PET-OMAD-S (machine-learned potential) run on rutile-type iridium(IV) oxide, uniaxial strain ε = +1% along [001] (remark: without LO-TO splitting) finished: highest phonon wavenumber at q = 0 (without LO–TO splitting) = 771 1/cm [measured: unstrained IrO2 (rutile, P42/mnm): highest zone-centre phonon 752 cm⁻¹ (Raman scattering)]
HSE06@PBE run on TaSbO5 [I4mm], under 20 GPa finished: calculated bandgap energy = 2.89 eV
DFT-PBEsol run on TaTi4N5 [P-6m2] finished: heat of formation = -1.56 eV per atom
DFT-PBEsol run on sodium bismuth disulfide (NaBiS2) [I4_1/amd], (001)-plane biaxial strain: +2%, cell clamped out of plane finished: harmonic mean of the directional hole effective masses = 0.169 m₀, energy difference ΔE with respect to the unstrained lattice = 8.596 meV/atom, average in-plane normal stress (+ tensile, − compressive) = 2.980 GPa
DFT-PBEsol run on CaMg2Bi2 [P-3m1] finished: harmonic mean of the directional hole effective masses = 0.092 m₀, Hill shear modulus = 24.00 GPa, aggregate Young's modulus Y (VRH) = 59.56 GPa, C11 = 72.73 GPa, C12 = 26.34 GPa [measured: hole mass 0.46 m_e (single crystal, density-of-states mass from room-temperature Seebeck and Hall data)]
DFT (LDA) run on BAlP2 [R3m] finished: harmonic mean of the directional hole effective masses = 0.344 m₀
DFT-r2SCAN run on Mo2S3Se [P3m1] finished: calculated Eg^dir = 1.415 eV
DFT-PBEsol run on Li3VO4 [Pmn21], +1.5% biaxial strain in the (001) plane finished: energy difference ΔE with respect to the unstrained lattice = 1.518 meV/atom, average in-plane normal stress (+ tensile, − compressive) = 1.778 GPa
PET-MAD-S 1.6+D3(BJ) (machine-learned potential) run on marcasite-type iron diphosphide finished: cell volume per atom = 12.3 Å3/atom
PBE+D3(BJ) run on NbWSSe3 [P3m1], under biaxial strain of +1% in the (0001) plane finished: DOS within ~0.2 eV of EF = 0.496 states/eV per atom, energy difference ΔE with respect to the unstrained lattice = 2.522 meV/atom, average in-plane normal stress (+ tensile, − compressive) = 2.181 GPa
HSE06@PBE run on ilmenite sodium metabismuthate, +5.4% shear deformation between [11-20] and [1-100] finished: calculated Eg^dir = 2.615 eV
PBE+D3(BJ) run on P-aurous bromide, uniaxial strain ε = -2.25% along [100] finished: cell parameter along the c axis = 12.49 Å, ρ = 8.480 g/cm³, average nearest-neighbor distance = 2.495 Å, min. Br–1NN distance = 2.495 Å, longest Br–X distance (X = first-shell neighbor) = 2.495 Å, mean strain normal to the load axis = 0.932 % [measured: unstrained AuBr (P42/ncm): a = 4.296, c = 12.146 Å (diffraction); unstrained AuBr (tetragonal): density 8.2 g/cm³ (298 K)]
SevenNet-l3i5 (machine-learned potential) run on FeSi-type PtAl, under 12 GPa finished: cell volume per atom = 14.0 Å3/atom
PET-OMAD-S (machine-learned potential) run on SbNb2AsO10 [Pm], under biaxial strain of +2.4% in the (001) plane finished: energy difference ΔE with respect to the unstrained lattice = 13.31 meV/atom, average in-plane normal stress (+ tensile, − compressive) = 6.833 GPa
PET-OMAD-S+D3(BJ) (machine-learned potential) run on 2H-SnS2 [P-3m1] finished: lowest zone-center optical phonon frequency (negative if imaginary) = 211.6 1/cm
DFT-PBEsol run on dilithium oxide (Li2O) [Fm-3m], under 4.5 GPa finished: harmonic mean of the directional hole effective masses = 1.295 m₀
DFT-PBE run on Ba4SrZr5O15 [Cmmm], +1.5% biaxial strain in the (001) plane finished: longest Zr–X distance (X = first-shell neighbor) = 2.152 Å, out-of-plane strain ε⊥ for the (001) orientation = -0.755 %
DFT-PBEsol run on dirubidium tungstate (Rb2WO4) [C2/m], (001)-plane biaxial strain: +2.25%, cell clamped out of plane finished: energy difference ΔE with respect to the unstrained lattice = 3.203 meV/atom, average in-plane normal stress (+ tensile, − compressive) = 1.262 GPa
DFT-PBE run on LiGeNbO5 [Pnma], uniaxial strain ε = -1% along [100] finished: a-axis lattice constant = 7.781 Å, unit-cell edge length b = 6.780 Å, cell parameter along the c axis = 7.635 Å, ρ = 4.164 g/cm³, average nearest-neighbor distance = 1.812 Å, min. O–1NN distance = 1.760 Å [measured: LiGeNbO5 (Pnma): a = 7.738, b = 6.706, c = 7.512 Å (diffraction, on the paper's own axes)]
DFT-PBE run on niobium(IV) telluride (NbTe2), atomically thin sheet finished: work function φ = 5.03 eV
DFT-r2SCAN run on α-scandium, under biaxial strain of +1.5% in the (10-10) plane finished: cell volume per atom = 25.4 Å3/atom [measured: unstrained Sc (P63/mmc): volume 24.97 Å³/atom (diffraction)]
DFT-PBE run on IrRuCl6, atomically thin sheet, +1% uniaxial strain along the shortest lattice vector finished: DOS within ~0.2 eV of EF = 0.900 states/eV per atom, electron spin polarization in an energy window around EF = -95.71 %, maximum spin magnetic moment on a single atom = 0.693 μ_B, energy difference ΔE with respect to the unstrained lattice = 0.181 meV/atom, 2D uniaxial stress σ (positive in tension) = 0.277 N/m
WC run on Mn2NiHgAl4 [Pmmm] (remark: doubtful: it includes the strain energy of another functional's geometry) finished: heat of formation = -0.15 eV per atom
DFT-PBEsol run on CuAlTi2O6 [R3], under biaxial strain of -1.5% in the (0001) plane finished: calculated bandgap energy = 1.04 eV
LDA (VWN) run on In2PCl [P-6m2] finished: calculated bandgap energy = 0.61 eV
DFT-PBE run on strontium titanium trioxide (SrTiO3) [Amm2], uniaxial strain ε = -0.8% along [100] (remark: doubtful: the cell may not be fully relaxed) finished: calculated bandgap energy = 1.99 eV [measured: SrTiO3 (perovskite): band gap 3.2 eV (n-type anode, band-gap light photon energy)]
MACE-MPA-0 (machine-learned potential) run on PtNi3GeSi3 [Pm], -1% biaxial strain in the (001) plane finished: energy difference ΔE with respect to the unstrained lattice = 1.893 meV/atom, average in-plane normal stress (+ tensile, − compressive) = -2.305 GPa
DFT-PBEsol run on HfVB2 [Pmc21] finished: heat of formation = -0.78 eV per atom
PBE+U run on TmEu2Ir3Ga8 [Immm] finished: cell volume per atom = 19.1 Å3/atom
DFT-r2SCAN run on TiMoN2 [Pmm2] finished: DOS within ~0.2 eV of EF = 0.058 states/eV per atom, Hill shear modulus = 245.3 GPa, aggregate Young's modulus Y (VRH) = 591.0 GPa, Poisson's ratio (Voigt–Reuss–Hill average) = 0.205, speed of sound (longitudinal, polycrystalline) = 9.537 km s⁻¹, transverse wave speed cT in a polycrystalline solid = 5.810 km s⁻¹
DFT-r2SCAN run on VCo2Ge [Fm-3m], under 8 GPa finished: DOS within ~0.2 eV of EF = 0.674 states/eV per atom, ⟨vF⟩ = 2.244 10⁵ m/s, electron spin polarization in an energy window around EF = 99.97 %, maximum spin magnetic moment on a single atom = 1.148 μ_B
DFT-PBEsol run on SrMgHfTiO6 [F-43m], under 8 GPa finished: calculated Eg^dir = 1.790 eV